First-principles data

[DFT (r2SCAN)] CdSe7Zn6 (R3m, no. 160), neutral oxygen in an interstitial position, cell size N_atoms = 42: largest displacement of a host atom = 0.493 Å
[ωB97X] Ge4Li4LuPt4Y3 (P-43m, no. 215) (remark: doubtful: it includes the strain energy of another functional's geometry): excess enthalpy over a mechanical mixture of F-43m LiLuPtGe and F-43m LiYPtGe = 0.491 meV/atom
[DFT-PBEsol] Ba2Co2LaO8Ta (P4/mmm, no. 123), neutral vacant cobalt site, cell size N_atoms = 28: density of states within about 0.4 eV of the Fermi energy = 0.358 states/eV per atom, spin polarization P close to the Fermi level = -83.40 %, net spin magnetisation per cell = 7.299 Bohr magnetons, maximum atom-resolved spin moment = 2.263 Bohr magnetons
[DFT-PBEsol] Sc5GaN6 (C2/m): compression modulus = 216 GPa
[SCAN] ordered In0.5Ga0.5S (I4/mcm, no. 140): calculated band gap E_g = 0.00 eV
[DFT-PBEsol] Pt5Ta (C2/m, no. 12), (100) surface plane, 12.6 Å thick: γ_surf = 2.30 J/m2
[PET-OMat-S (machine-learned potential)] NbNi3Se4 (P-43m), Cu substituting for Ni, 1 in 12: substitution energy = -0.08 eV
[DFT-PBEsol] Sr6LiMgIn4 (C2/m): density of states within about 0.4 eV of the Fermi energy = 0.707 states/eV per atom, G_H = 16.62 GPa, Young's modulus (Voigt–Reuss–Hill average) = 41.20 GPa, excess enthalpy over a mechanical mixture of Cmmm Sr3MgIn2 and Cmmm Sr3LiIn2 = -0.795 meV/atom, Poisson's ratio from the Hill-averaged bulk and shear moduli = 0.239, longitudinal sound velocity v_l (polycrystalline) = 3.365 km/s
[DFT (LDA)] Mn3N2 (I4/mmm) (remark: not the ground state): density of states within about 0.4 eV of the Fermi energy = 0.913 states/eV per atom, spin polarization P close to the Fermi level = -3.33 %, maximum atom-resolved spin moment = 2.322 Bohr magnetons; vs measured: ordered moment = 3.4 μB (for Mn, 11 K, neutron powder diffraction)
[DFT-PBEsol] BaIS (C2/m, no. 12) (remark: doubtful): electron effective mass m* = 0.71 m_e
[DFT (r2SCAN)] In2Mg9Sn (P4/mmm, no. 123), cadmium-on-magnesium substitution (site 1 of 4), 1/36 substitution (remark: doubtful: the k-mesh, or the interpolation on it, may be too coarse): lattice parameter along the a axis = 4.461 Å, lattice parameter c = 13.40 Å
[r²SCAN+D3(BJ)] 4Ha-tantalum diselenide, niobium-on-tantalum substitution (site 1 of 3), 1/12 substitution: density of states within about 0.4 eV of the Fermi energy = 0.645 states/eV per atom
[hybrid DFT (HSE06)] Bi2Ge3O9 (P63/m), S substituting for O (next to 1 Ge), 1 in 18: calculated largest energy gap near the Fermi level = 4.314 eV, calculated electronic gap between occupied and empty levels = 4.314 eV
[DFT (LDA)] CoAl6Si2 (P31m), Ni substituting for Si, 1 in 12: density of states within about 0.4 eV of the Fermi energy = 0.273 states/eV per atom
[DFT (r2SCAN)] LaLu2O7Ta (Cmcm, no. 63), niobium-on-tantalum substitution, 1/4 substitution: lattice parameter along the a axis = 7.462 Å, lattice parameter b = 10.45 Å, lattice parameter c = 7.531 Å, average bond length at the dopant site (6 nearest neighbors) = 1.989 Å, per-atom volume change ΔV/V_0 = -0.032 %
[MACE-MPA-0 (machine-learned potential)] Al2CuTi3 (P2/m, no. 10), (001) surface plane, 6.8 Å thick: γ_surf = 1.57 J/m2